Computed values

[GW (G0W0@PBEsol)] Si2GeO6 in C2: calculated Eg = 7.65 eV
[HSE06@PBE] monoclinic WMoO4 in Cm: calculated Eg = 1.59 eV
[PBE+D4] rhombohedral KO3Br(11-20) in R3m, 5.9 Å thick film: calculated Eg = 4.19 eV
[HSE06@PBE] β-Ge3N4(0001), 6.2 Å thick film: calculated Eg = 2.40 eV
[B3LYP] tetragonal Na2AgCuI4 in P-42m: calculated Eg = 3.48 eV
[DFT (PBEsol)] tetragonal Al2SbP in P-4m2: calculated Eg = 0.52 eV
[vdW-DF] trigonal PbSbAsO6(11-20) in P312, 10.4 Å thick film: calculated Eg = 2.45 eV
[r2SCAN meta-GGA] CoNiCu2 in Pmmm, (110) surface, 8.1 Å film: calculated Eg = 0.00 eV
[r2SCAN meta-GGA] monoclinic Sc2AlGaN4 in Cm: calculated Eg = 1.45 eV
[DFT (PBEsol)] monoclinic Ba2LaSbO6 in C2/m: calculated Eg = 3.92 eV
[DFT (PBEsol)] trigonal PtSeTe(10-10) in P-3m1, 10.2 Å thick film: calculated Eg = 0.00 eV
[DFT (PBEsol)] rhombohedral ZrTiN2(10-10) in R-3m, 5.4 Å thick film: calculated Eg = 0.00 eV
[PBE+D3(BJ)] orthorhombic InGa2N3(100) in Cmc21, 9.9 Å thick film: calculated Eg = 1.27 eV
[DFT (PBEsol)] delafossite PdCoO2(11-20) in R-3m, 5.6 Å thick film: calculated Eg = 0.00 eV; vs experiment: bulk PdCoO2 (delafossite, R-3m): band gap 0 eV (metallic, no gap)
[DFT (PBE)] TiTe2 in Fd-3m: calculated Eg = 0.00 eV; vs experiment: TiTe2 (P-3m1): band gap 0 eV (metallic, no gap)
[HSE06 hybrid DFT] orthorhombic SnSiO4(010) in Cmmm, 12.9 Å thick film: calculated Eg = 3.07 eV